Calculated properties

InTe2 (space group P-3m1, No. 164); HSE06 hybrid DFT; elastic Debye temperature: 149.9 K
PdAu2Co (space group P4/mmm, No. 123); GGA-PBEsol; magnetic moment: 0.49 μB per atom
CdHfO3 (cadmium hafnate) (space group R-3, No. 148); r2SCAN meta-GGA; volume: 13.1 Å³ per atom
NiMo3Zr2 (space group R-3m, No. 166); EAM (force field) (remark: doubtful: it relaxed to a cell whose proportions differ from the given one's by over 8%); shear modulus (Hill average): 74.22 GPa; Young's modulus (Hill average): 197.1 GPa; elastic constant C11: 278.1 GPa; elastic constant C12: 132.2 GPa; elastic constant C13: 146.5 GPa; elastic constant C33: 311.9 GPa
MgSr2Se3 (space group P-3m1, No. 164); HSE06 hybrid DFT; calculated smallest direct gap: 3.241 eV; shear modulus (Hill average): 27.82 GPa; Young's modulus (Hill average): 70.42 GPa; elastic constant C11: 81.12 GPa; elastic constant C12: 35.10 GPa; elastic constant C13: 32.36 GPa
hcp elemental silicon (space group P63/mmc, No. 194); r2SCAN meta-GGA; density of states within about 0.4 eV of the Fermi level: 0.368 states/eV per atom
MnN (manganese mononitride) (space group I4/mmm, No. 139), +1% biaxial strain in the (100) plane; mBEEF; magnetic moment: 0.00 μB per atom
Al2Ga2PAs3 (space group P3m1, No. 156); GGA-PBEsol; calculated band gap: 1.08 eV
K2PbCl4 (potassium tetrachloroplumbate(II)) (space group C2/m, No. 12); WC; electron effective mass: 0.74 electron masses
Ru3RhAl4 (space group Cmmm); SCAN; density of states within about 0.2 eV of the Fermi level: 0.594 states/eV per atom
ZnAg2GeSe3Te (space group Cm, No. 8); PET-OMat-S (machine-learned potential); lowest optical phonon at the zone centre (negative if imaginary): 32.81 cm⁻¹
CoSc2As (space group Amm2, No. 38), +1.2% biaxial strain in the (010) plane; HSE06 hybrid DFT; volume: 17.5 Å³ per atom
Al3In3Sb4As2 (space group P3m1, No. 156); GGA-PBEsol; formation energy: -0.13 eV per atom
Cu7Rh (space group P2/m, No. 10); GGA-PBEsol; formation energy: 0.02 eV per atom
Cu4HfSc5 (space group P4/mmm, No. 123); PET-OMat-S (machine-learned potential) (remark: without LO-TO splitting); highest zone-center phonon: 218 cm⁻¹
Ni3Sb2 (space group Ibam), -1% biaxial strain in the (001) plane; GGA-PBEsol; volume: 15.2 Å³ per atom
FeMoSe4Cl (space group P4/nmm); sX-LDA; magnetic moment: 0.00 μB per atom
MnCdSi (space group P4/nmm, No. 129); HSE06 hybrid DFT (remark: not the ground state); volume: 18.6 Å³ per atom
SnMg2SiN4 (space group I-4, No. 82), -1.5% biaxial strain in the (001) plane; DSH; calculated smallest direct gap: 4.407 eV
CsGeBiI6 (space group P312); r2SCAN meta-GGA; shear modulus (Hill average): 3.55 GPa; Young's modulus (Hill average): 9.45 GPa; elastic constant C11: 18.27 GPa; elastic constant C12: 8.84 GPa; elastic constant C13: 7.42 GPa
C32H16O6 (space group P21/c), at 2 GPa; r²SCAN+D3(BJ) (remark: without LO-TO splitting); highest zone-center phonon: 3244 cm⁻¹
Mg6Rh4ZnCdSi4 (space group Cm); GGA-PBEsol; density of states within about 0.4 eV of the Fermi level: 0.242 states/eV per atom
Al4Ga4P5As3 (space group Pmm2, No. 25), at 8 GPa; PBEsol+D3(BJ) (remark: doubtful); extinction coefficient at 193 nm: 2.911
Ba6MgZn2In3 (space group Immm); GGA-PBEsol; formation energy: -0.28 eV per atom
CrCaF6 (space group R-3m, No. 166), on the lattice of SrCrF6; rSCAN; density of states within about 0.2 eV of the Fermi level: 0.580 states/eV per atom; spin polarisation near the Fermi level: 100 %; largest spin moment on one atom: 2.040 μB
IrMn2 (space group Fd-3m, No. 227); BEEF-vdW; formation energy: -0.03 eV per atom
MnCr3Se8 (space group R-3m, No. 166), -1.5% biaxial strain in the (0001) plane; PBEsol+DMFT; largest lasting moment of a d shell in the paramagnet: 3.012 μB; largest instantaneous moment of a d shell: 3.276 μB
Pb2SnSiSb4 (space group I-4), at 3 GPa; GGA-PBEsol; volume: 26.1 Å³ per atom
Cd2ZnWO6 (space group P21/c), +4.5% shear strain between [001] and [010]; HSE06 hybrid DFT; mean distance to the nearest neighbour: 1.999 Å; shortest distance from Cd to its first shell of neighbours: 2.226 Å; longest distance from Cd to its first shell of neighbours: 2.832 Å
Na2InBiBr6 (space group R3); M05; calculated smallest direct gap: 4.186 eV
ZrO2 (zirconium(IV) oxide) (space group Pbca, No. 61); r2SCAN meta-GGA; density: 5.100 g/cm³; mean distance to the nearest neighbour: 2.059 Å; lattice constant a: 5.557 Å; lattice constant b: 9.992 Å; lattice constant c: 5.781 Å; shortest distance from Zr to another atom: 2.040 Å; vs measured: a = 10.086, b = 5.261, c = 5.091 Å (powder, time-of-flight neutron diffraction, on the paper's own axes); ZrO2 (phase not stated): density = 5.7 g/cm³ (298 K)
Ga3In2P4As (space group Cm, No. 8); HSE06 hybrid DFT; calculated band gap: 1.69 eV